Calculated properties

| formula | space group | case | functional | remark | mean atomic volume [Å3/atom] | expt. |
|---|---|---|---|---|---|---|
| ordered Sn0.25Ge0.75 | P6_3mc, no. 186 | - | PBEsol | - | 26 | - |
| BaGeHfO6Sr | F-43m, no. 216 | - | r²SCAN | - | 13 | - |
| niobium oxide trichloride (NbOCl3) | P4_2/mnm, no. 136 | -2.4% (001) biaxial strain | r²SCAN+D3(BJ) | - | 22 | unstrained NbOCl3 (P42/mnm): volume 23.40 Å³/atom (diffraction) |
| K4CuAlF8 | C2/m | -2% biaxial strain in the (001) plane | PET-OMat-S (machine-learned potential) | - | 16 | - |
| CGaGeV | R3m, no. 160 | - | PBEsol | - | 15 | - |
| SnSiO4 | Pmmm | - | MACE-MPA-0 (machine-learned potential) | - | 10 | - |
| L10 CoNi | P4/mmm, no. 123 | at p = 10 GPa | PBEsol | - | 10 | - |
| Fe3Ni2 | C2/m | -0.75% uniaxial strain along [001] | MEAM (force field) | - | 12 | - |
| CuInO6Sn2 | Pmm2, no. 25 | - | PBEsol | - | 14 | - |
| PtCu5 | C2/m | - | SevenNet-0 (machine-learned potential) | - | 13 | - |
| zincblende magnesium telluride | - | at p = 3 GPa | r²SCAN | - | 32 | MgTe (P63mc) at ambient pressure: volume 32.42 Å³/atom (diffraction) |
| BaO6SrZr2 | P4/mmm, no. 123 | - | PBE | - | 15 | - |
| MnO3Zr | R-3, no. 148 | - | r²SCAN | - | 12 | - |
| AlAs3Ga3Sb | Cm, no. 8 | -0.8% [001] uniaxial strain | PBEsol | - | 24 | - |
| ordered Hf0.5Zr0.5Se2 | P-3m1, no. 164 | +2% (0001) biaxial strain | PBE+D3(BJ) | - | 25 | - |
| Cd2S3Zn | Imm2, no. 44 | - | LDA | - | 22 | - |
| barium ferroniobate (Ba2FeNbO6) | Amm2, no. 38 | -1.5% (001) biaxial strain | PBE | - | 14 | - |
| LaHg2 | P6/mmm | -2% biaxial strain in the (0001) plane | PET-OMat-S (machine-learned potential) | - | 27 | unstrained LaHg2 (P6/mmm): volume 25.83 Å³/atom (diffraction) |
| berndtite (stannic sulfide) | P-3m1, no. 164 | +2% (0001) biaxial strain | PBEsol+D3(BJ) | - | 21 | - |
| C5Ta4Zr | R-3m, no. 166 | at p = 15 GPa | PBE | - | 11 | - |
| As3Cd4Rb | R-3m, no. 166 | -1% (0001) biaxial strain | LDA | - | 25 | unstrained As3Cd4Rb (R-3m): volume 26.70 Å³/atom (200 K, diffraction) |
| Mn3S4 | Fd-3m | - | PBE | not the ground state | 19 | - |
| dibarium nitride (Ba2N) | R-3m, no. 166 | - | LDA | - | 31 | volume 35.03 Å³/atom (293 K, diffraction) |
| AlTaO4 | Pbcn | +1.6% biaxial strain in the (010) plane | MACE-MPA-0 (machine-learned potential) | - | 11 | unstrained AlTaO4 (Pbcn): volume 10.06 Å³/atom (diffraction) |
| LaNi2Si2 | I4/mmm, no. 139 | - | PBEsol | - | 16 | - |
| CoIn3 | P42/mnm | +0.75% biaxial strain in the (001) plane | PBEsol | - | 20 | unstrained CoIn3 (P42/mnm): volume 20.68 Å³/atom (diffraction) |
| Sn2CdZnO4 | P4/mmm | - | PBE+D3(BJ) | - | 14 | - |
| HfO6S2 | Pa-3, no. 205 | - | PBE | - | 17 | - |
| lead(II) zirconate (PbZrO3) | Pnma, no. 62 | - | r²SCAN | - | 14 | PbZrO3 (Pbam): volume 14.25 Å³/atom (300 K, diffraction) |
| Al2Y3 | P4_2/mnm, no. 136 | +2.4% [001] uniaxial strain | LDA | - | 24 | - |
| GeSiS4 | I-4 | - | PET-OMat-S (machine-learned potential) | - | 24 | - |
| TiW | P4/mmm, no. 123 | - | PBE | - | 17 | - |